Computed values

C3Nb2Ta in Immm by GGA-PBE -> mean atomic volume 11.2 Å³/atom
LiNa3S4 in P-6m2 by PET-OMAD-S (machine-learned potential) -> mean atomic volume 20.5 Å³/atom
GeHg2O4 in Fddd by PET-OMat-S+D3(BJ) (machine-learned potential) -> mean atomic volume 15.0 Å³/atom [lab value: volume = 14.35 Å³/atom (diffraction)]
InO3Sc in R3c by r2SCAN meta-GGA -> mean atomic volume 12.2 Å³/atom
NiPdSi2 in Pmn21 by SevenNet-l3i5 (machine-learned potential) -> mean atomic volume 13.7 Å³/atom
thortveitite-type cadmium pyrovanadate by GGA-PBE -> mean atomic volume 14.6 Å³/atom [lab value: Cd2V2O7 (P-1): volume = 12.79 Å³/atom (296 K, diffraction)]
In2GaSb2As in Cm by GGA-PBE -> mean atomic volume 31.9 Å³/atom
Cs4BiNbCl12 in R-3m by GGA-PBE -> mean atomic volume 37.3 Å³/atom
Hf8LuY3Zr4 in P-6m2 by GGA-PBEsol -> mean atomic volume 23.4 Å³/atom
PtSbSr in P-6m2 by PET-MAD-S 1.6 (machine-learned potential) -> mean atomic volume 26.9 Å³/atom
TiSiO4 in I-4m2 by GGA-PBEsol -> mean atomic volume 10.1 Å³/atom
orthorhombic tungsten monophosphide by PET-OMat-S (machine-learned potential) -> mean atomic volume 14.7 Å³/atom [lab value: volume = 14.39 Å³/atom (diffraction)]
caesium bismuthide in Fm-3m by LAK -> mean atomic volume 53.8 Å³/atom
Cu4LaNi in Cmmm by GGA-PBEsol -> mean atomic volume 14.9 Å³/atom
MgS2Te2Zn3 in P3m1 by PET-OMAD-S+D3(BJ) (machine-learned potential) -> mean atomic volume 23.6 Å³/atom
scandium(III) oxide in C2/m by GGA-PBEsol -> mean atomic volume 11.9 Å³/atom [lab value: Sc2O3 (Ia-3): volume = 11.92 Å³/atom (diffraction)]
LaPt5 in P6/mmm by PET-OMat-S (machine-learned potential) -> mean atomic volume 19.0 Å³/atom [lab value: volume = 18.42 Å³/atom (diffraction)]
Hf2TiZrO8 in P-42m by r2SCAN meta-GGA -> mean atomic volume 10.7 Å³/atom
germanium oxide in P43212 by PET-OMat-S (machine-learned potential) -> mean atomic volume 15.7 Å³/atom [lab value: GeO2 (P42/mnm): volume = 9.26 Å³/atom (diffraction)]
zincblende germanium carbide in F-43m by DFT-LDA -> mean atomic volume 11.4 Å³/atom
Cd5S4Se in Imm2 by r2SCAN meta-GGA -> mean atomic volume 26.1 Å³/atom
Sc2In4O9 in Cm by GGA-PBEsol -> mean atomic volume 11.8 Å³/atom
Hf2O3S5Sn2 in Cm by GGA-PBE -> mean atomic volume 19.8 Å³/atom
AuInSn in R-3m by r2SCAN meta-GGA -> mean atomic volume 24.4 Å³/atom